Computed values

ZrTa₂Nb₃ (space group P4/mmm, No. 123) by SevenNet-0 (machine-learned potential) -> elastic constant C11 175.3 GPa, elastic constant C12 132.4 GPa, elastic constant C13 133.2 GPa, elastic constant C33 159.4 GPa, elastic constant C44 -4.25 GPa
FeSi-type RuGe, +1% uniaxial strain along [110], other dimensions held by HSE06 hybrid DFT -> calculated energy gap 0.62 eV; vs measured: unstrained RuGe (B20 cubic, P213): band gap = 0.15 eV (ceramic, electrical resistivity)
Zn₄TaNbN₆ (space group C2, No. 5) by HISS -> electron effective mass 0.70 m_0
MoN₂ (space group P6₃/mmc, No. 194) by HSE06 hybrid DFT -> calculated Eg^dir 1.603 eV
KYS₂ (space group P3̄m1, No. 164) by DSH -> calculated Eg^dir 4.849 eV
half-Heusler YPdSb, -2.4% biaxial strain in the (001) plane by B3LYP -> calculated energy gap 0.83 eV
Li₂ZnSnS₃Se (space group P1, No. 1) by PET-MAD-S 1.6 (machine-learned potential) -> softest optical mode frequency at q = 0 (negative if unstable) 90.64 cm-1
PtBiTe (space group Pmn21), +1.6% uniaxial strain along [001] by r2SCAN meta-GGA -> electronic density of states near the Fermi level (within about 0.2 eV) 0.516 states/eV per atom, energy difference ΔE with respect to the unstrained lattice 2.074 meV per atom, applied uniaxial stress (σ > 0 for tension) 1.519 GPa
Nb₂W₅ (space group R3̄m, No. 166) by DFT (PBEsol) -> electronic density of states near the Fermi level (within about 0.2 eV) 0.396 states/eV per atom, GH 123.2 GPa, Young's modulus E in the Hill approximation 322.3 GPa, elastic constant C11 441.0 GPa, elastic constant C12 197.1 GPa, elastic constant C13 205.6 GPa
Mg₂CdHgZnTe₅ (space group Cm, No. 8) by DFT-LDA -> directional harmonic mean hole mass ⟨1/mh*⟩⁻¹ 0.203 m_0
WHfMoO6 (space group P312) by HISS -> largest atomic spin magnetic moment 1.895 Bohr magnetons
Rb3WO3F3 (space group R3) by DFT (PBEsol) -> GH 12.78 GPa, Young's modulus E in the Hill approximation 33.90 GPa, elastic constant C11 55.34 GPa, elastic constant C12 30.19 GPa, elastic constant C13 24.81 GPa
Sn₄BN₃ (space group Pm3̄m, No. 221) by HSE06 hybrid DFT -> calculated energy gap 0.00 eV
P3O4Br (space group P4/mmm) by HSE06 hybrid DFT -> V/N 12.1 Å³ per atom
PtGe₂ (space group Fm3̄m, No. 225), on the lattice of PtSn2 by optB86b-vdW -> electronic density of states near the Fermi level (within about 0.2 eV) 0.576 states/eV per atom, mean carrier speed at the Fermi energy 6.971 10⁵ m/s
Ga6Se5S (space group P3m1), at 3 GPa by r2SCAN+D3(BJ) -> cell parameter a 3.674 Å, lattice constant c 22.84 Å, crystal density 5.258 g/cm3, mean distance to the closest neighbouring atom 2.401 Å, minimum distance from Se to its nearest neighbors 2.421 Å, longest Se bond length in the first coordination shell 2.424 Å
Pt₃Pd (space group I4/mmm, No. 139) by AM05 -> electronic density of states near the Fermi level (within about 0.2 eV) 1.785 states/eV per atom, mean carrier speed at the Fermi energy 3.230 10⁵ m/s
Ca₄As₂HBr (space group R3̄m, No. 166), on the lattice of Sr4As2HBr by MGGAC -> calculated Eg^dir 2.666 eV
HfZn (space group P4/nmm) by HISS -> electronic density of states near the Fermi level (within about 0.2 eV) 0.422 states/eV per atom, mean carrier speed at the Fermi energy 5.241 10⁵ m/s
Cd4MgSe4Te (space group Imm2) by HISS -> electron effective mass 0.15 m_0
ScBC (space group P6₃/mmc, No. 194) by HSE06 hybrid DFT (remark: doubtful: it includes the strain energy of another functional's geometry) -> formation energy -0.67 eV per atom
V₆Mo₃Al₂Zn (space group Immm, No. 71) by DFT (PBEsol) -> electronic density of states near the Fermi level (within about 0.4 eV) 1.031 states/eV per atom
Ca2VI6 (space group P-31m) by vdW-DF2 (remark: doubtful) -> directional harmonic mean hole mass ⟨1/mh*⟩⁻¹ 6.269 m_0
PdNi₂Al (space group P4/mmm, No. 123), at 7.5 GPa by HSE06 hybrid DFT (remark: without LO-TO splitting) -> highest Γ-point phonon frequency 318 cm-1
CsLiSeO4 (space group F-43m) by MACE-MPA-0+D3(BJ) (machine-learned potential) -> isotropic aggregate VP 3.801 km s⁻¹, polycrystalline shear wave velocity 1.990 km s⁻¹, θD from the mean sound velocity 245.9 K
LaVO₄ (space group P4/nbm, No. 125), at 1.5 GPa by r2SCAN meta-GGA -> V/N 13.2 Å³ per atom; vs measured: LaVO4 (P21/c) at ambient pressure: volume = 13.90 Å³/atom (293 K, diffraction)
Ti3WPt2 (space group P4/mmm) by DFT-LDA (remark: doubtful: it includes the strain energy of another functional's geometry) -> formation energy -0.64 eV per atom
Cd₂ZnTe₃ (space group P3m1, No. 156), +1% biaxial strain in the (0001) plane by HSE06 hybrid DFT -> strain perpendicular to the (0001) plane -0.698 %
InGa₂Al₃Sb₆ (space group P3m1, No. 156), at 2 GPa by r2SCAN+D3(BJ)+SOC -> V/N 28.7 Å³ per atom
zinc-blende MgSe (space group F-43m), +1.5% biaxial strain in the (111) plane by PBEsol+D3(BJ) -> calculated Eg^dir 2.470 eV; vs measured: unstrained MgSe (zincblende, F-43m): band gap = 4.0 eV
AlGa₂NAs₂ (space group Imm2, No. 44), +2.25% uniaxial strain along [100], other dimensions held by GAM -> energy difference ΔE with respect to the unstrained lattice 4.541 meV per atom, applied uniaxial stress (σ > 0 for tension) 3.377 GPa
LuIr (space group P63/mmc), -2.4% uniaxial strain along [0001] by HSE12s -> V/N 21.4 Å³ per atom; vs measured: unstrained LuIr (Pm-3m): volume = 18.46 Å³/atom (diffraction)